Formula  Symmetry  Case  Functional  Remark  Result  observed
CoLi2Sr2O2S2  I4/mmm, #139  uniaxially strained by +0.75% along [001]  HSE06  -  max. atomic spin moment m_s 2.428 μ_B  -
wolframite-type nickel(II) molybdate  P2/c, #13  -2% biaxial strain parallel to (001)  PBEsol+U  not the ground state  max. atomic spin moment m_s 1.678 μ_B  unstrained NiMoO4 (C2/m): ordered moment = 1.62 μB (for Ni, 1.5 K, neutron powder diffraction)
tetragonal rutile vanadium(IV) oxide  -  -  HSE06  -  max. atomic spin moment m_s 0.893 μ_B  -
ULi3O4  I4/mmm, #139  under uniaxial strain of +3% in the [100] direction, other dimensions fixed  HISS  -  max. atomic spin moment m_s 0.805 μ_B; strain energy E_s 6.270 meV/atom; σ (uniaxial, tension positive) 6.109 GPa  -
ZrNiO3  R-3, #148  -  DSH  -  max. atomic spin moment m_s 1.850 μ_B  -
Er2Ba2O5  C2/m, #12  (010) plane strained biaxially by +2.25%, remaining dimensions unchanged  r2SCAN  -  max. atomic spin moment m_s 2.926 μ_B  -
Ga2CrS4  P-3m1, #164  (0001) plane strained biaxially by +1.5%, remaining dimensions unchanged  HSE06  -  max. atomic spin moment m_s 3.696 μ_B  -
FeInB2O6  R-3, #148  uniaxially strained by -2% along [11-20]  r2SCAN+rVV10  not the ground state  max. atomic spin moment m_s 4.121 μ_B  -